Simulation summary

Crystal  Symmetry  Case  Functional  Remark  Result  experiment
GeSi₅  Cm  neutral Ge-on-Si antisite (site 5 of 10), simulation box of 36 atoms  DFT-r2SCAN  -  mean radial displacement of the defect's first coordination shell (positive outward) 0.033 Å; largest host-atom relaxation distance 0.040 Å  -
Ge₃Sn₃N₈  R3̄m  Bi-on-Sn substitution, substitution level 1/6  DFT-PBEsol  -  substitutional energy 3.1 eV  -
SrAg₄Sb₂  R3̄m  (101̄0) surface plane, film thickness 6.8 Å  DFT-r2SCAN  -  work function 4.3 eV  -
SnGe₃F₈  C2  -  DFT-PBE  -  formation enthalpy -2.1 eV/atom  -
TaSiC₂  R3m  P-on-Si substitution, substitution level 1/7  DFT-PBE  -  unit cell dimension a 3.192 Å; c lattice constant 16.81 Å; mean dopant-site bond length (CN = 4) 1.850 Å; volume change per atom -0.682 %  -
TiPtSi₂  Pmn2₁  (100) surface plane, film thickness 7.1 Å  DFT-PBE  -  work function 4.2 eV  -
C11b Hf₂Cu  -  (100) surface plane, film thickness 7.8 Å  DFT-PBEsol  -  DOS within ~0.2 eV of E_F 1.033 states/eV per atom  -
MoCoSi  F4̄3m  -  DFT-PBE  -  atomic volume 14 Å³/atom  -
Pb2SSe  P4mm  (110) surface, 12.3 Å film  HSE06@PBE  -  calculated electronic band gap 1.7 eV  bulk PbS0.5Se0.5 (alloy, Fm-3m): band gap 0.33 eV (300 K)
WMoO6  P4cc  Ta substituting for Mo, 1 in 4  DFT-PBEsol  doubtful  volume change per atom 4.733 %  -
Sn4GeS3Te2  R3m  -  MACE-MPA-0 (machine-learned potential)  -  lowest optical phonon frequency at Γ (imaginary shown as negative) 36.21 cm⁻¹  -
ZrTiO₄  P2/c  (010) surface plane, film thickness 11.0 Å  DFT-PBE  -  surface energy per unit area 1.4 J m⁻²  -